First-principles data

formula  space group  system  functional  remark  result  lab value
ScY3Ga2N6  P3m1, No. 156  -  BLYP  doubtful: it includes the strain energy of another functional's geometry  formation energy from the elements -1.12 eV per atom  -
AgInTe2  I-42m  +1% biaxial strain in the (110) plane  PET-MAD-S 1.6 (machine-learned potential)  -  atomic volume 35.0 Å³ per atom  unstrained AgInTe2 (I-42d): volume = 33.02 Å³/atom (diffraction)
MgHg2Zn3S6  Cm  -  DFT-PBEsol  doubtful  static k value 11.1  -
Tl2Ga2AlAs5  I-4m2  -  DFT-r2SCAN  without LO-TO splitting  highest optical phonon frequency at Γ 355 cm⁻¹  -
SiF4  I-43m, No. 217  at a pressure of 6 GPa  rVV10  without LO-TO splitting  highest optical phonon frequency at Γ 934 cm⁻¹  -
VNi3Se4  P-43m, No. 215  -  WC  -  density of states N(E) averaged over approximately EF ± 0.2 eV 1.192 states/eV per atom  -
Ti5Mo3  Im-3m  -  DFT-PBEsol  without LO-TO splitting  highest optical phonon frequency at Γ 268 cm⁻¹  -
In4BP4As  I-4m2, No. 119  at a pressure of 1 GPa  DFT-HSE06  -  computed smallest valence-to-conduction band gap at the same k-point 0.750 eV  -
CdZn4S3Te2  R3m, No. 160  at a pressure of 2 GPa  WC  -  atomic volume 23.4 Å³ per atom  -
BaSrPdGa  R3m, No. 160  at a pressure of 6 GPa  DFT (LDA)  -  density of states N(E) averaged over approximately EF ± 0.2 eV 0.732 states/eV per atom; Fermi velocity averaged over the Fermi surface 3.398 10⁵ m/s  -
Y2Pt3Zn  R-3m, No. 166  -  DFT-PBEsol  -  atomic volume 18.0 Å³ per atom  -
AgTeF6  Fm-3m, No. 225  -  DFT (LDA)  -  density of states N(E) averaged over approximately EF ± 0.2 eV 0.142 states/eV per atom  -